Crystal	Symmetry	Case	Functional	Remark	Volume per atom [Å^3/atom]	experiment
HfTa2Nb2N5	Amm2	-	GGA-PBEsol	-	10.7	-
α-cristobalite SiO2	P41212	-	non-SCC DFTB (tight binding)	-	13.5	volume = 14.11 Å³/atom (10 K, diffraction)
Ni2In-type Rb₂S	-	-	SevenNet-l3i5 (machine-learned potential)	-	34.4	Rb2S (Fm-3m): volume = 37.31 Å³/atom (diffraction)
MgO₂Zn	Cm	-	GGA-PBE	-	12.3	-
B1 PbS	-	-	r²SCAN	-	26.7	volume = 26.15 Å³/atom (diffraction)
MgLaNi2S6	Fm-3m	-	r²SCAN	-	18.3	-
GeSbScSe₄	I4̄m2	-	GGA-PBEsol	-	24.2	-
Fe5Co2	Fmmm	+2.4% biaxial strain in the (001) plane	PET-OMat-S (machine-learned potential)	-	11.8	-
F₄H₄NSc	I4/mcm	under 6 GPa	r2SCAN+D3(BJ)	doubtful	8.9	F4H4NSc (Pnma) at ambient pressure: volume = 10.73 Å³/atom (93 K, diffraction)
HfTa₂Te₈Zr	P2/m	+1.2% uniaxial strain parallel to [010]	PBE+D3(BJ)	-	26.9	-
F₇K₂Mn₂Na	I4/mmm	-	PBE+U	-	16.1	-
Co₂TaTi	Pmm2	-	GGA-PBE	-	13.7	-
BrCs₂I₅Pb	I4mm	-	PET-OMAD-S (machine-learned potential)	-	42.4	-
Co₅Fe₃	Pmm2	-	GGA-PBEsol	doubtful	10.1	-
alpha-GaN	-	-1% uniaxial strain parallel to [0001]	GFN1-xTB (tight binding)	-	12.9	unstrained GaN (P63mc): volume = 11.52 Å³/atom (diffraction)
NbGeSb	P4/nmm	+3% uniaxial strain along [110]	SevenNet-0 (machine-learned potential)	-	19.8	-